Computed values

Calculations on 10H-SiC (space group P3m1) (+3.6% uniaxial strain along [1-100]) with HSE06@PBE yield a computed minimum direct band gap of 4.022 eV. Measurements on unstrained SiC (cubic, F-43m) find a smallest direct gap of 6.0 eV (300 K).

With LAK, we obtain for scandium aluminate (ScAlO₃) (space group Cm) a hole eff. mass (directional harmonic avg.) of 1.702 m_0.

With DFT-r2SCAN, we obtain for indium(III) antimonide-I a volume of 35.3 Å³/atom. In the lab, it shows a volume of 33.98 Å³/atom (diffraction).

Calculations on magnesium cadmium fluoride (Mg₃CdF₈) (space group P2/m) with SevenNet-l3i5 (machine-learned potential) yield a ΔE relative to the Pmmm configuration of -11.86 meV per atom.

Calculations on intermetallic PtNi₂Cu₄ (space group R3m) (uniaxial [0001] strain of -1%) with DFT-PBE yield an electronic density of states near the Fermi level (within about 0.2 eV) of 0.672 states/eV per atom, an E(ε) − E(0) of 0.999 meV per atom and a σ (uniaxial, tension positive) of -2.423 GPa.

With DFT-PBE, we obtain for TaNbN2 (space group P-6) (remark: doubtful) an electronic density of states near the Fermi level (within about 0.4 eV) of 0.129 states/eV per atom.

With PET-MAD-S 1.6+D3(BJ) (machine-learned potential), we obtain for magnesium zinc selenide (MgZn₆Se₇) (space group R3m) ((0001) in-plane biaxial strain of +0.8%) a volume of 23.1 Å³/atom.

With DFT (LDA), we obtain for Re2Se3Te (space group P3m1) (on the lattice of W2Se3Te) a magnetic moment of 0.00 μB/atom.

Calculations on HfZrO4 (space group P-4m2) (-2% biaxial strain in the (001) plane) with HSE06@PBE yield a computed electronic band gap of 6.33 eV.

With r2SCAN+rVV10, we obtain for cadmium zinc sulfide (CdZnS₂) (space group Ima2) ((100) in-plane biaxial strain of -4.5%) an electron effective mass of 0.17 m_0.

With PET-OMat-S+D3(BJ) (machine-learned potential), we obtain for Hf₂ZrSSe₅ (space group P3m1) a lowest optical-branch frequency at the BZ center (negative for an imaginary mode) of 22.47 1/cm.

With DFT-PBEsol, we obtain for Ga3AlO6 (space group Cm) (+1% uniaxial strain along [001]) a volume of 10.3 Å³/atom.

With SevenNet-l3i5 (machine-learned potential), we obtain for SrPbZrHfO₆ (space group Pm) a lowest optical-branch frequency at the BZ center (negative for an imaginary mode) of 51.70 1/cm.

Calculations on Ga₄P₃As (space group Pm) with DFT-PBEsol yield an incompressibility of 81 GPa.

Calculations on strontium hafnium titanium oxide (Sr₃HfTi₂O₉) (space group P4/mmm) (16 GPa) with r2SCAN0 yield a computed electronic band gap of 4.53 eV.

Calculations on lithium copper oxide (LiCuO₂) (space group Cmcm) with DFT-PBE (remark: doubtful: the gap is so narrow that the bands may be crossed or inverted) yield a computed electronic band gap of 0.13 eV.